How well do first-principles methods describe MgSb2O6 (P42/mnm)?

Lattice constant a
- measured: 4.63 Å (trirutile)
- calculated, PBEsol: 4.678 Å
- calculated, PBE: 4.727 Å
- calculated, r²SCAN: 4.664 Å

Density
- measured: 5.99 g/cm³ (byströmite, calculated from X-ray cell)
- measured: 5.7 g/cm³ (bystromite)
- calculated, r²SCAN+U+rVV10: 6.03 g/cm³
- calculated, PBE: 5.75 g/cm³
- calculated, r²SCAN+rVV10: 6.03 g/cm³
- calculated, PBEsol: 5.927 g/cm³
- calculated, r²SCANh: 6.05 g/cm³
- calculated, r²SCAN: 5.99 g/cm³
- calculated, HSE06: 6.02 g/cm³

Band gap
- measured: 4.3 eV (optical gap, powder, optical)
- measured: 4.05 eV (powder, UV-vis diffuse reflectance)
- calculated, PBE+D3(BJ): 1.28 eV
- calculated, r²SCAN: 2.11 eV
- calculated, DD-RSH-CAM with spin-orbit coupling: 4.76 eV
- calculated, r²SCAN+D3(BJ): 2.21 eV
- calculated, TASK: 2.97 eV
- calculated, GLLB-SC: 3.07 eV
- calculated, PBE: 1.06 eV
- calculated, revPBE+D3(BJ): 1.17 eV
- calculated, MS2: 1.80 eV
- calculated, PBE0@PBE: 3.48 eV
- calculated, LDA: 1.35 eV
- calculated, PW91: 1.07 eV
- calculated, PBEsol: 1.27 eV
- calculated, HSE06: 3.20 eV